First-principles data

galena (PbS)
functional: GGA-PBEsol
mean atomic volume: 25.6 Å^3/atom
experimental value: volume = 25.91 Å³/atom (150 K, diffraction)

zircon-type ZrSiO4, uniaxial strain ∥ [001]: +0.75%
functional: PET-OMat-S (machine-learned potential)
strain-induced change in total energy: 0.661 meV atom⁻¹
applied uniaxial stress (σ > 0 for tension): 2.502 GPa

Ca3SnS in Pm-3m
functional: GGA-PBE
incompressibility: 39 GPa

Cd2AlNbS6 in R3, No. 146, biaxial ε_∥ = -0.75%, (11-20) plane
functional: GGA-PBE
(11-20) out-of-plane strain: 0.548 %

GaAl2AsSb2 in P3m1, No. 156, biaxial ε_∥ = -1%, (11-20) plane
functional: GGA-PBE
strain-induced change in total energy: 2.043 meV atom⁻¹
direction-averaged in-plane stress σ_ip (positive for tension): -1.146 GPa

Ca2TiSnO6 in Fm-3m, No. 225
functional: GGA-PBEsol
remark: doubtful
hole effective mass (harmonic mean over directions): 1.103 m₀

SrSnS3 in P63mc, No. 186
functional: GGA-PBE
mean atomic volume: 26.6 Å^3/atom

LiAgGa2O4 in P3m1, No. 156, uniaxial strain ∥ [0001]: +2.4%
functional: GGA-PBEsol
mean strain normal to the load axis: -0.563 %

γ-TiCu, biaxial ε_∥ = +0.75%, (110) plane
functional: LDA (VWN)
DOS within ~0.2 eV of E_F: 0.605 states/eV per atom
mean Fermi velocity ⟨v_F⟩: 3.853 10⁵ m/s

WAg in Pm-3m, No. 221, at 2 GPa
functional: rev-vdW-DF2
mean atomic volume: 16.4 Å^3/atom

SnSSe in Cc, +1.6% uniaxial strain along [010]
functional: PBE0
calculated minimum vertical band gap: 3.252 eV

K2AgF3 in P-3m1, No. 164
functional: GGA-PBE
Hill-averaged shear modulus G_H: 9.60 GPa
Hill Young's modulus E_H: 26.50 GPa
C11: 51.71 GPa
C12: 32.18 GPa
C13: 28.36 GPa

Na2PtO6 in R-3, No. 148, at 1.5 GPa
functional: GGA-PBE
remark: doubtful
hole effective mass (harmonic mean over directions): 2.384 m₀

BaHgF4 in R-3m, No. 166
functional: GGA-PBEsol
C33: 109.2 GPa
C44: 23.54 GPa
Poisson's ratio (Hill): 0.450

tetragonal PbTiO3 in P4mm, No. 99
functional: MS2
remark: doubtful: it relaxed to a cell whose proportions differ from the given one's by over 8%
ΔH_f: -2.48 eV atom⁻¹
experimental value: formation enthalpy = -1195 kJ/mol (298 K)

CuMnSb in I-4m2, No. 119, biaxial ε_∥ = +1%, (001) plane
functional: GGA-PBE
mean atomic volume: 19.0 Å^3/atom